* ordered In0.75Al0.25N (space group Cm), under biaxial strain of -1.5% in the (001) plane: TPSS volume 14 Å³/atom
* Ta3W3N4 (tantalum tungsten nitride) (space group P4mm), -1% strain applied along the [110] axis: DFT-PBEsol volume 11 Å³/atom
* CuZnSn2O6 (copper zinc tin oxide) (space group R3): DFT-r2SCAN volume 11 Å³/atom
* AgMg2GaSe4 (silver magnesium gallium selenide) (space group Pmn2_1), under biaxial strain of +1.2% in the (010) plane: CHGNet 0.3.0 (machine-learned potential) volume 27 Å³/atom
* Rb2Cs2PBr (space group R-3m): DFT (LDA) volume 45 Å³/atom
* AlB2P3 (space group P-6m2): PBE+D3(BJ) volume 15 Å³/atom
* monoclinic Cd3TeO6, under biaxial strain of -3% in the (010) plane: PET-MAD-S 1.6 (machine-learned potential) volume 12 Å³/atom
* α-NiS (space group P6_3/mmc): DFT-PBEsol volume 13 Å³/atom [measured: volume = 13.71 Å³/atom (300 K, diffraction)]
* Al5GaP3As3 (space group P3m1): DFT-PBEsol volume 22 Å³/atom
* In-Bi compound In5Bi3 (space group R3m): PET-OMAD-S (machine-learned potential) volume 29 Å³/atom
* ZrWO5 (zirconium tungsten oxide) (space group C2), C2-ordered: DFT-PBE volume 15 Å³/atom
* LiScO2 (space group P41212): MACE-MPA-0 (machine-learned potential) volume 13 Å³/atom
* Co2Si (cobalt silicide) (space group P6_3/mmc): DFT-PBE volume 11 Å³/atom [measured: Co2Si (Pnma): volume = 10.89 Å³/atom (diffraction)]
* Cr-Ni compound CrNi3 (space group R-3m), under biaxial strain of -1.2% in the (0001) plane: MEAM (force field) volume 11 Å³/atom
* In2NP (space group Pmn2_1): DFT-PBEsol volume 20 Å³/atom
* MnCoNi2 (space group Pmmm), +1.5% biaxial strain in the (010) plane: PET-OMat-S (machine-learned potential) volume 11 Å³/atom